Simulation summary

1. MgTiSe3 (R-3): DFT-PBE calculated band gap 0.3 eV
2. Mo3TiN4 (Pm-3m): DFT (r2SCAN) calculated band gap 0.0 eV
3. antifluorite potassium telluride: DFT-PBE calculated band gap 2.1 eV
4. ScAlN2 (P3m1), +2.4% biaxial strain in the (0001) plane, other dimensions held: PW91 calculated band gap 3.0 eV
5. Ba2N (R-3m), at 1 GPa: DFT-PBE calculated band gap 0.0 eV; vs expt.: Ba2N (R-3m) at ambient pressure: band gap 0 eV (metallic, no gap)
6. cubic BAs (F-43m): WC calculated band gap 1.1 eV; vs expt.: band gap 1.82 eV (zincblende)
7. LaNi (Cmcm): PBEsol+SOC calculated band gap 0.0 eV; vs expt.: band gap 0 eV (a metal, no gap)
8. TaNbRu2Sb2 (P-4m2): DFT (r2SCAN) calculated band gap 0.6 eV
9. PtAg (I41/amd): WC calculated band gap 0.0 eV
10. half-Heusler titanium cobalt antimonide (F-43m), pressure: 2 GPa: B3LYP calculated band gap 2.0 eV
11. wurtzite aluminum nitride, -2% equibiaxial strain in (0001): HSE06@PBE calculated band gap 5.9 eV; vs expt.: unstrained AlN (wurtzite, P63mc): band gap 6.0 eV (300 K)
12. YGaN2 (P3m1), -2.25% equibiaxial strain in (11-20): mBJ calculated band gap 2.1 eV
13. spinel zinc aluminum selenide: HSE06@PBE calculated band gap 2.5 eV; vs expt.: ZnAl2Se4 (I-4): band gap 3.52 eV (13 K, optical energy gap)
14. wurtzite ZnS (P63mc), at 2.5 GPa: HSE06@PBE calculated band gap 3.6 eV; vs expt.: ZnS (2H, P63mc) at ambient pressure: band gap 3.91 eV (2 K, gap at Gamma)
15. MoPt2-type WPt2: DFT-PBEsol calculated band gap 0.0 eV
16. CuAu-type InGaP2, -2% equibiaxial strain in (001): HSE06@PBE calculated band gap 1.8 eV; vs expt.: unstrained InGaP2 (alloy, F-43m): band gap 1.9 eV (295 K)
17. VZrCSi (P4/mmm), constrained to the HfZrCSi lattice: DFT-PBEsol calculated band gap 0.0 eV
18. Co2ZrSi2 (I4/mmm), pressure: 15 GPa: DFT-PBEsol calculated band gap 0.0 eV
19. 2H-SiC (P63mc), +0.8% biaxial strain in the (0001) plane: PBE+D3(BJ) calculated band gap 2.4 eV; vs expt.: unstrained SiC (2H, P63mc): band gap 3.3 eV (298 K, indirect, approximate)
20. BaMg2Sb2 (C2/m): DFT-PBEsol calculated band gap 0.8 eV
21. Au2S (gold(I) sulfide) (Pn-3m), +2% equibiaxial strain in (001): GW (G₀W₀@PBE) calculated band gap 2.3 eV
22. defect chalcopyrite HgGa2Te4 (I-4): DFT-PBEsol calculated band gap 0.7 eV
23. Hf2TaWN2 (P4mm): DFT-PBE calculated band gap 0.0 eV
24. Al2SbP (P-4m2): GW (G₀W₀@PBE) calculated band gap 1.2 eV